Simulation summary

tetragonal Mg₄GeSiO₈ (No. 82)
functional: HSE
calculated electronic band gap: 5.3 eV

orthorhombic InSn (No. 67)
functional: GGA-PBE
V/N: 28 Å3/atom

LiTaO3 (R-3c), -0.75% uniaxial strain along [1-100]
functional: GGA-PBEsol
a: 5.156 angstrom
lattice constant c: 13.70 angstrom
density ρ: 7.421 g/cc
average nearest-neighbor distance: 1.961 angstrom
distance from oxygen to the closest atom in its first coordination shell: 1.955 angstrom
longest center-to-vertex distance in the O coordination polyhedron: 1.982 angstrom
lab value: unstrained LiTaO3 (R3c): density = 7450 kg/m³ (single crystal, trigonal 3m); unstrained LiTaO3 (trigonal, R-3c): a = 5.22, c = 13.763 Å

trigonal AuCrTe₂ (No. 164)
functional: GGA-PBEsol
heat of formation: 0.0 eV/atom

Ti2TaVGe2Si6 (C2), -3% uniaxial strain along [010], other dimensions held
functional: GGA-PBEsol
average nearest-neighbor distance: 2.518 angstrom
distance from silicon to the closest atom in its first coordination shell: 2.487 angstrom
longest center-to-vertex distance in the Si coordination polyhedron: 3.230 angstrom

monoclinic Sc₂AlN₃ (No. 12)
functional: GGA-PBE
heat of formation: -1.5 eV/atom

orthorhombic Ag₂ClBr (No. 38)
functional: GFN1-xTB (tight binding)
V/N: 23 Å3/atom

orthorhombic BaPbO₃, C2/m symmetry prior to optimization
functional: MACE-MPA-0 (machine-learned potential)
ΔE relative to Pm-3m: -21.75 meV/atom

HfZrSi2O8 (Cm)
functional: GGA-PBEsol
calculated electronic band gap: 4.2 eV

HfTiB4 (P6/mmm), +2.4% uniaxial strain along [0001]
functional: GGA-PBEsol
D(E) averaged from about 0.2 eV below to about 0.2 eV above E_F: 0.118 states/eV per atom
E(ε) − E(0): 6.623 meV/atom
axial stress under uniaxial loading (tensile positive): 9.800 GPa

monoclinic Nb₂O₅ (No. 12)
functional: SevenNet-l3i5 (machine-learned potential)
remark: without LO-TO splitting
top zone-centre optical mode: 927 cm⁻¹
lab value: Nb2O5 (H, P2/m): highest zone-centre phonon = 995 cm⁻¹ (298 K)

TiRh (R-3m)
functional: GGA-PBEsol
V/N: 15 Å3/atom
lab value: TiRh (P4/mmm): volume = 14.95 Å³/atom (diffraction)

monoclinic In₂Al₂P₃Sb (No. 6)
functional: GGA-PBEsol
a: 7.130 angstrom
b lattice parameter: 4.115 angstrom
lattice constant c: 7.179 angstrom
density ρ: 4.161 g/cc
average nearest-neighbor distance: 2.473 angstrom
β angle of the conventional unit cell: 109.2 degrees

trigonal CdHgCu₂S₄ (No. 156)
functional: PET-OMat-S (machine-learned potential)
V/N: 22 Å3/atom

hexagonal ReSSe (No. 187)
functional: rVV10
D(E) averaged from about 0.2 eV below to about 0.2 eV above E_F: 0.815 states/eV per atom

monoclinic In₂Ga₅AlN₈ (No. 8), biaxial ε_∥ = +3%, (100) plane
functional: GFN1-xTB (tight binding)
V/N: 14 Å3/atom